Calculated properties

AM05 gives LiInSeS [I212121] a formation energy of -0.87 eV/atom. As measured, SiS2 (I-42d) has a volume of 21.34 Å³/atom (diffraction). rVV10 gives SiS2 [P21/c] a volume of 23.1 Å³/atom. DFT-r2SCAN predicts that anti-K2NiF4-type Ca4P2O has a bulk modulus of 67 GPa. SG4 gives ordered Ge0.25Si0.75 [P-3m1] a lowest optical phonon at the zone centre (negative if imaginary) of 63.96 cm⁻¹. DFT-PBEsol predicts that WNi [P4/mmm] has a lowest optical phonon at the zone centre (negative if imaginary) of 174.6 cm⁻¹. DFT-PBEsol gives Pd2Te [P63/mmc] a volume of 18.9 Å³/atom. PBEsol+SOC gives CsRbNiO2 [Cmcm] a largest spin moment on one atom of 1.195 μB and a largest orbital moment on one atom, in size of 0.013 μB. optPBE-vdW gives NaBaAs [P63/mmc] a lowest optical phonon at the zone centre (negative if imaginary) of 64.70 cm⁻¹.